Computed values

Task: estimate the HSE06 result for PtGe (P3m1, #156).
Answer: calculated band gap E_g 0.0 eV
In the lab, PtGe (Pnma) shows a band gap of 0 eV (a metal, no gap).

Q: What does PBEsol give for SrZnPd4 (Cmmm)?
A: The E_form is -0.5 eV/atom.

Task: estimate the PBEsol result for Cu2ScInS3Te (P1) (remark: doubtful: the cell and its end members may not have kept one structure).
Answer: excess enthalpy over a mechanical mixture of C2 Cu₂In₂S₃Te and C2 Cu₂Sc₂S₃Te 40.47 meV/atom

Task: estimate the rVV10+U result for ordered AuAlS₀.₅Se₁.₅ (C2, #5).
Answer: softest optical mode frequency at q = 0 (negative if unstable) 34.26 cm⁻¹

Task: estimate the PET-OMAD-S (machine-learned potential) result for Cu₂IrAg (P4/mmm, #123).
Answer: cell volume per atom 13 Å³/atom

Task: estimate the Stillinger-Weber (force field) result for Zn₃S₂Te (P6₃mc, #186).
Answer: C44 27.20 GPa, Poisson's ratio (Voigt–Reuss–Hill average) 0.344, longitudinal sound velocity v_l (polycrystalline) 5.745 km s⁻¹, shear sound speed (polycrystalline) 2.805 km s⁻¹ and Debye temperature from elastic constants 330.4 K

Q: What does HSE06 give for ScZrSi₂P₂ (P4mm, #99)?
A: The calculated band gap E_g is 0.0 eV.

Task: estimate the PBEsol result for Fe2Pd (Fd-3m).
Answer: softest optical mode frequency at q = 0 (negative if unstable) 143.5 cm⁻¹